With PBEsol, we obtain for BaPb3-type yttrium trialuminide a volume of 19 Å³/atom.

With r2SCAN, we obtain for ZrTaC2 [R-3m] a volume of 12 Å³/atom.

With r2SCAN, we obtain for InGa3AsSb3 [R3m] (biaxial ε∥ = -1.5%, (0001) plane) a volume of 28 Å³/atom.

With PBEsol, we obtain for TbY2AuZn2 [P-3m1] a volume of 22 Å³/atom.

With PBEsol, we obtain for MgHfPd2 [Cmmm] a volume of 17 Å³/atom.

Calculations on HfZrCN [P4/mmm] with PET-OMAD-S (machine-learned potential) yield a volume of 12 Å³/atom.

Calculations on PdCuAl2 [Fm-3m] with rSCAN yield a volume of 14 Å³/atom.

Calculations on Mg2Si [Fm-3m] (+2% biaxial strain in the (111) plane) with N12 yield a volume of 20 Å³/atom. In the lab, unstrained Mg2Si (Fm-3m) shows a volume of 21.34 Å³/atom (diffraction).

Calculations on HfNb3C4 [Cmmm] with HSE06 yield a volume of 11 Å³/atom.

Calculations on Mo3B4 [Immm] with r2SCAN yield a volume of 10 Å³/atom.

With TM, we obtain for Mg4HfAg [P4/mmm] a volume of 20 Å³/atom.

Calculations on SrMg6Ga2 [P4/mmm] with TM (remark: doubtful: the cell isn't fully relaxed) yield a volume of 23 Å³/atom.

With HSEsol, we obtain for BNbO4 [I-4] a volume of 18 Å³/atom. Measurements on BNbO4 (I41/amd) find a volume of 8.81 Å³/atom (diffraction).

Calculations on Ga3P2Sb [Cm] with PBEsol yield a volume of 23 Å³/atom.

With N12, we obtain for Ag2ZnSnTe4 [I-4] a volume of 32 Å³/atom.

Calculations on BaSr4Te5 [C2/m] with PBEsol yield a volume of 37 Å³/atom.

Calculations on scandium monotelluride [P-6m2] with PBEsol yield a volume of 24 Å³/atom. Measurements on ScTe (P63/mmc) find a volume of 24.71 Å³/atom (293 K, diffraction).

Calculations on NbTaW2Si2 [Fmm2] with r2SCAN yield a volume of 15 Å³/atom.

Calculations on Zn2GaAl3O8 [R-3m] (biaxial ε∥ = +2.4%, (0001) plane) with PET-MAD-S 1.6 (machine-learned potential) yield a volume of 10 Å³/atom.

With r²SCAN+SOC, we obtain for Zn2SnPbSb4 [I-4] a volume of 32 Å³/atom.

With vdW-DF, we obtain for W2P3 [P-6m2] a volume of 17 Å³/atom.

With PET-OMat-S (machine-learned potential), we obtain for ScHfMo4 [F-43m] (at 5 GPa) a volume of 18 Å³/atom.

Calculations on Ga5P2Sb3 [Imm2] with PET-MAD-S 1.6 (machine-learned potential) yield a volume of 25 Å³/atom.

With PET-OMAD-S (machine-learned potential), we obtain for MgMoCu2 [P4/mmm] a volume of 14 Å³/atom.